Computed values

| Crystal | Space group | Case | Theory | Remark | Result | measured |
|---|---|---|---|---|---|---|
| Li2CrO2F | P-3m1, no. 164 | - | HSE12 | not the ground state | computed largest gap near E_F 5.287 eV; computed E_gap (HOMO-LUMO) 5.287 eV; maximum local spin moment 2.616 μ_B | - |
| NaAgF2 | P63/mmc, no. 194 | neutral Na-on-Ag antisite defect, 32-atom cell | GW (G₀W₀@HSE06) | - | computed largest gap near E_F 5.194 eV; computed E_gap (HOMO-LUMO) 5.194 eV | - |
| Cs2PdI2Cl4 | I4/mmm, no. 139 | Sr incorporated on the Cs sublattice, 1 in 8 | DFT (PBEsol) | - | computed largest gap near E_F 0.360 eV; computed E_gap (HOMO-LUMO) 0.000 eV | - |
| Li7VN4 | P42/nmc, no. 137 | - | r²SCAN+D3(BJ)-ATM | - | computed largest gap near E_F 2.621 eV; computed E_gap (HOMO-LUMO) 2.621 eV | - |
| Ga5AlP4Sb2 | Pmm2, no. 25 | - | HSE06 hybrid DFT | - | computed largest gap near E_F 1.051 eV; computed E_gap (HOMO-LUMO) 1.051 eV | - |
| CdZnTe2 | P1 | Cu substituting for Zn (site 1 of 3), 1 in 6 | TM | - | computed largest gap near E_F 1.037 eV; computed E_gap (HOMO-LUMO) 0.000 eV | - |
| Sr4OCl6 | P63mc | Pb substituting for Sr (10-fold site), 1 in 16 | HSE06 hybrid DFT | - | computed largest gap near E_F 5.182 eV; computed E_gap (HOMO-LUMO) 5.182 eV | - |
| Ga3Al4PAs6 | Cm, no. 8 | Cd incorporated on the Ga sublattice (next to 2 As and 2 P), 1 in 6 | r²SCAN+D3(BJ) | - | computed largest gap near E_F 1.711 eV; computed E_gap (HOMO-LUMO) 0.000 eV | - |
| Pt3Se4Te2 | - | sheet | HSE06 hybrid DFT | - | computed largest gap near E_F 1.628 eV; computed E_gap (HOMO-LUMO) 1.628 eV | - |
| K2MgH4Cr2O10 | P-1 | Br substituting for O (site 3 of 5), 1 in 20 | HSE06 hybrid DFT | doubtful | computed largest gap near E_F 2.507 eV | - |
| Sc7NiCl12 | R-3, no. 148 | neutral Sc vacancy (next to 5 Cl and 1 Ni), 40-atom cell | HSE06 hybrid DFT | - | computed largest gap near E_F 0.289 eV; computed E_gap (HOMO-LUMO) 0.289 eV; total spin magnetic moment of the cell 1 μ_B; maximum local spin moment 0.617 μ_B | - |
| SrPtH4 | Immm, no. 71 | neutral Cu at an interstitial site, 36-atom cell | DFT (PBEsol) | - | computed largest gap near E_F 0.691 eV; computed E_gap (HOMO-LUMO) 0.000 eV | - |
| Na2SrThTe4 | P2/m, no. 10 | S incorporated on the Te sublattice (next to 3 Na, 1 Sr and 2 Th), 1 in 16 | r2SCAN meta-GGA | - | computed largest gap near E_F 1.726 eV; computed E_gap (HOMO-LUMO) 1.726 eV | - |
| zinc-blende GaP | F-43m | - | r²SCAN+rVV10 | - | computed largest gap near E_F 1.780 eV; computed E_gap (HOMO-LUMO) 1.780 eV | band gap = 2.26 eV (cubic, 300 K) |
| Bi2InSe4I | C2/m, no. 12 | neutral Se-on-Bi antisite defect, 24-atom cell | HSE06 hybrid DFT | - | computed largest gap near E_F 0.734 eV; computed E_gap (HOMO-LUMO) 0.000 eV | - |
| Al6P3AsSb2 | P3m1, no. 156 | neutral Sb-on-As antisite defect, 48-atom cell | TPSS | - | computed largest gap near E_F 0.349 eV; computed E_gap (HOMO-LUMO) 0.349 eV | - |
| CdZn3S4 | P-4m2, no. 115 | As incorporated on the S sublattice (next to 2 Cd and 2 Zn), 12.5% As | r2SCAN meta-GGA | doubtful | computed largest gap near E_F 1.431 eV | Cd0.25Zn0.75S (alloy, P63mc): band gap = 3.2 eV (film, optical absorption) |
| Cd3ZnSe2Te2 | Pmm2 | neutral Te interstitial, 32-atom cell | DD-RSH-CAM | - | computed largest gap near E_F 1.542 eV; computed E_gap (HOMO-LUMO) 1.542 eV | - |
| Ba2TbSbO6 | Fm-3m, no. 225 | - | HSE06 hybrid DFT | doubtful | computed largest gap near E_F 4.448 eV | - |
| Cs2PdH4 | P42/mnm, no. 136 | - | DD-PBE0 | - | computed largest gap near E_F 5.634 eV; computed E_gap (HOMO-LUMO) 5.634 eV | - |
| AlSCl | P21/m, no. 11 | neutral Al vacancy, 48-atom cell | HSE06+D3 | doubtful | computed largest gap near E_F 2.111 eV | - |
| spinel GeCu2O4 | I41/amd, no. 141 | Al incorporated on the Cu sublattice, 1 in 8 | r2SCAN meta-GGA | doubtful: the moment doesn't fit the electron count, so bands are partly filled on this k-mesh | computed largest gap near E_F 0.763 eV; computed E_gap (HOMO-LUMO) 0.000 eV | - |
| argyrodite Li6PO5Br | - | - | TASK | - | computed largest gap near E_F 8.191 eV; computed E_gap (HOMO-LUMO) 8.191 eV | - |
| CaGe2O5 | P-1, no. 2 | Rh incorporated on the Ge sublattice (site 1 of 3), 1 in 8 | evGW0@r²SCAN | - | computed largest gap near E_F 2.684 eV; computed E_gap (HOMO-LUMO) 2.684 eV | - |
| InAsO4 | Cmcm | Sn substituting for In, 1 in 8 | HSE06 hybrid DFT | - | computed largest gap near E_F 3.075 eV; computed E_gap (HOMO-LUMO) 0.000 eV | - |
| Be3CdZn2Te6 | P3m1, no. 156 | - | HSEsol | - | computed largest gap near E_F 2.022 eV; computed E_gap (HOMO-LUMO) 2.022 eV | - |
| 3R-CuInO2 | - | Y incorporated on the In sublattice, 1 in 7 | r²SCAN0 | - | computed largest gap near E_F 2.941 eV; computed E_gap (HOMO-LUMO) 2.941 eV | - |
| Y2Sc3GaN6 | C2/m, no. 12 | - | DD-RSH-CAM | - | computed largest gap near E_F 1.487 eV; computed E_gap (HOMO-LUMO) 1.487 eV | - |
| Cu2TlAlSe4 | I-4 | Sn substituting for Al, 1 in 4 | HSE06 hybrid DFT | - | computed largest gap near E_F 0.365 eV; computed E_gap (HOMO-LUMO) 0.000 eV | - |
| cubic perovskite SrSiO3 | - | Rh incorporated on the Sr sublattice, 1 in 8 | DD-r²SCANH | - | computed largest gap near E_F 4.489 eV; computed E_gap (HOMO-LUMO) 4.489 eV; total spin magnetic moment of the cell 3 μ_B; maximum local spin moment 2.567 μ_B | - |
| Ga3VO7 | R3m, no. 160 | Ge incorporated on the Ga sublattice, 1 in 9 | HSE06 hybrid DFT | doubtful | computed largest gap near E_F 2.573 eV | - |
| LiTaO3 | Cmcm, no. 63 | Br incorporated on the O sublattice (next to 2 Li and 1 Ta), 1 in 18 | revTPSS | - | computed largest gap near E_F 2.394 eV; computed E_gap (HOMO-LUMO) 0.766 eV | undoped LiTaO3 (R3c): band gap = 4.8 eV |